compound	space group	case	observed	method	remark	result
C7H9NO2S	P1	(100) plane strained biaxially by +0.75%	unstrained C7H9NO2S (P1): volume = 10.14 Å³/atom (295 K, diffraction)	rVV10	doubtful: the cell isn't fully relaxed	volume 10 Å³/atom
Al2CuPtTi2	P-6m2	uniaxially strained by -0.8% along [1-100]	-	CHGNet 0.3.0 (machine-learned potential)	-	volume 15 Å³/atom
BiPu4Sb3	Pm-3m	-	-	v2-sregTM	-	theoretical bandgap 0.0 eV
C4H9Cl2F3O3PTeSb	P21/c	-	-	HSE06+D3(BJ)	-	softest optical mode frequency at q = 0 (negative if unstable) 32.06 cm^-1
silver copper sulfide (AgCuS)	Cmcm	(001) plane strained biaxially by -3%	-	PBEsol+D3	doubtful: it relaxed to a cell whose proportions differ from the given one's by over 8%	energy difference ΔE with respect to the unstrained lattice 18.52 meV per atom; mean in-plane normal stress in the tension-positive convention -6.324 GPa
F6HfNb	Fm-3m	(111) plane strained biaxially by -1%	-	r2SCAN	-	volume 18 Å³/atom
C2Mn2Y	I4/mmm	-	-	MACE-MPA-0 (machine-learned potential)	-	incompressibility 158 GPa
Ge2Pd2U	I4/mmm	-	-	r2SCAN	-	net magnetic moment μ 0.0 μ_B/atom
C3H3IO2	Cmce	at 0.5 GPa	C3H3IO2 (Cmce) at ambient pressure: volume = 13.97 Å³/atom (213 K, diffraction)	SevenNet-0+D3(BJ) (machine-learned potential)	-	volume 13 Å³/atom
Bi2CdSn2	I4/mmm	-	-	HSE06	-	theoretical bandgap 0.0 eV
Sb2B3N5	I-4m2	on the lattice of Al2B3N5	-	HSE06	-	theoretical bandgap 0.0 eV
C10H14MgN4O8	P-1	pressurized to 1 GPa	-	r²SCAN+D3(BJ)	doubtful	effective mass of electrons 2.60 m₀
stannic oxide (SnO2)	Fd-3m	-	SnO2 (P42/mnm): volume = 11.91 Å³/atom (diffraction)	PBEsol	-	volume 15 Å³/atom
Cd3S5SeZn3	P1	same cell size and shape as Mg3Zn3S5Se	-	HSE06	-	theoretical lowest direct bandgap 2.730 eV
Al2Ba3O9Sc	P-3m1	same cell size and shape as Ba3ScFe2O9	-	r2SCAN	-	average nearest-neighbor distance 2.111 angstrom; mean bond length between the Al site and its 6 nearest neighbours 1.937 angstrom
Ag7In2	P-3m1	-	-	PET-OMat-S (machine-learned potential)	-	elastic tensor component C11 126.1 GPa; elastic tensor component C12 65.34 GPa; elastic tensor component C13 49.52 GPa; elastic tensor component C33 141.8 GPa; elastic tensor component C44 14.18 GPa
NbAg3	P4/nmm	-	-	revTPSS	doubtful: it includes the strain energy of another functional's geometry	formation energy per atom 0.1 eV/atom
Cd3Hg5S4Se4	P3m1	-	-	PBEsol	-	formation energy per atom -0.3 eV/atom
Ba4O9Ta2	P63/m	uniaxially strained by +1.2% along [1-100]	-	HSE06	-	theoretical bandgap 5.6 eV
Au2Cs3I	P4/mmm	-	-	r2SCAN	-	directionally averaged hole effective mass (harmonic mean) 0.410 m₀; shear modulus (VRH average) 7.96 GPa; VRH Young's modulus 19.85 GPa; elastic tensor component C11 24.00 GPa; elastic tensor component C12 7.89 GPa
Hg2GeSiP4	I-4	-	-	PET-OMAD-S+D3(BJ) (machine-learned potential)	-	formation energy per atom 0.0 eV/atom
iron palladium (FePd)	Pmma	-	FePd (CuAuI type, P4/mmm): ordered moment = 2.85 μB (for Fe)	r2SCAN	-	mean density of states in a window of roughly ±0.2 eV centred on E_F 0.892 states/eV per atom; avg. Fermi velocity v_F 3.312 10⁵ m/s; spin polarization ratio near the Fermi energy -71.57 %; maximum atom-resolved spin moment 3.146 μB
Bi2KNaRb4	P-6m2	-	-	r²SCAN+D4	doubtful: the gap is so narrow that the bands may be inverted	directionally averaged hole effective mass (harmonic mean) 1.271 m₀
AlFeSn	I4mm	-	-	PBEsol	-	elastic tensor component C12 100.1 GPa; elastic tensor component C13 105.3 GPa; elastic tensor component C33 168.8 GPa; elastic tensor component C44 91.29 GPa; maximum atom-resolved spin moment 1.172 μB; ν_H 0.293